Si7C (P-43m), neutral C vacancy, 32-atom cell, Si-rich
functional: PBE
E_f: 3.26 eV

epsilon-iron, (11-20) surface plane, 4.9-Å-thick slab
functional: PW91
remark: doubtful
theoretical VBM–CBM gap: 0.00 eV
measured: bulk Fe (Im-3m): band gap = 0 eV (a metal, no gap)

ZnMgO2 (Cm), neutral V_Zn center, +3% biaxial (11-20) strain, 32-atom supercell, elemental reference states
functional: PBEsol
E_f: 5.69 eV

LaCsS2 (R-3m), Hf_La center, sublattice concentration 1/7
functional: PBE
remark: doubtful
net magnetic moment of the simulation cell (spin only): 0.000 Bohr magnetons
maximum local spin moment: 0.000 Bohr magnetons

In4PAs2Sb (Cmmm)
functional: PET-OMat-S (machine-learned potential)
formation energy: 0.00 eV per atom

2H-gallium arsenide, (11-20) surface plane, 8.0-Å-thick slab
functional: WC
theoretical minimum direct band gap: 1.669 eV
measured: bulk GaAs (zincblende, F-43m): band gap = 1.4 eV

WMoN2 (P-6m2), neutral W_Mo center, 32 atoms per supercell
functional: PBEsol
mean outward relaxation of the nearest neighbours around the defect: -0.020 Å
maximum host-atom displacement: 0.021 Å

4Hc-TaSe2 (P63mc), sheet, 2 layers
functional: PBE+D3(BJ)
E_vac − E_F: 5.41 eV
measured: TaSe2 (P63/mmc): work function = 5.5 eV (film, 4 layers, in-situ ultraviolet photoemission)

SiSSe, free-standing 2D crystal
functional: LDA
lattice constant a: 3.346 Å
vertical distance between the top and bottom atoms: 2.740 Å

SnCdSrH2 (P3m1), (11-20) surface plane, 14.2-Å-thick slab
functional: RPBE
E_vac − E_VBM: 3.76 eV

CoIrSi2 (P2_1)
functional: PET-OMat-S (machine-learned potential)
average volume per atom: 12.3 Å3/atom

Cu2SrS2 (I4/mmm)
functional: BLYP
average volume per atom: 19.4 Å3/atom

GaInSeTe (Cm)
functional: HSE06@PBE
theoretical minimum direct band gap: 0.907 eV

NbTa2TiC4 (R3m), neutral V_C center (next to 6 Ta), 32 atoms per supercell
functional: PBE
electronic density of states near the Fermi level (within about 0.4 eV): 0.333 states/eV per atom

AgLi2Br3 (C2/m), (010) surface plane, 6.0-Å-thick slab
functional: PBE
E_vac − E_VBM: 6.06 eV

dititanium nitride (I4_1/amd), (001) surface plane, 10.9-Å-thick slab
functional: RPBE
remark: doubtful: it includes the strain energy of another functional's geometry
surface energy per unit area: 1.61 J/m2